How well do first-principles methods describe C2H7CuNO6P2 (P21/c)?

### Volume
| source | value | notes |
|---|---|---|
| r2SCAN+rVV10 | 9.21 Å³/atom | calculated |
| lab | 9.50 Å³/atom | diffraction |